{"compound": "Co₂AgCu", "space_group": "R3m", "system": "+2% (0001) biaxial strain", "method": "PBEsol", "magnetic moment per atom [μB/atom]": 0.82}
{"compound": "Mn₂IrCoGe₂", "space_group": "P6̄m2", "system": "+2% (0001) biaxial strain", "method": "PBEsol", "magnetic moment per atom [μB/atom]": 1.04}
{"compound": "CoPd", "space_group": "P6̄m2", "system": "ε_[0001] = +0.75%, uniaxial", "method": "r2SCAN", "magnetic moment per atom [μB/atom]": 1.16, "experimental value": "unstrained CoPd (alloy, Fm-3m): saturation moment per atom 1.165 μB (magnetic induction)"}
{"compound": "iron", "space_group": "Fm3̄m", "method": "PBEsol", "remark": "doubtful", "magnetic moment per atom [μB/atom]": 0.42, "experimental value": "Fe (phase not stated): saturation moment per atom 2.2 μB (300 K, bulk value)"}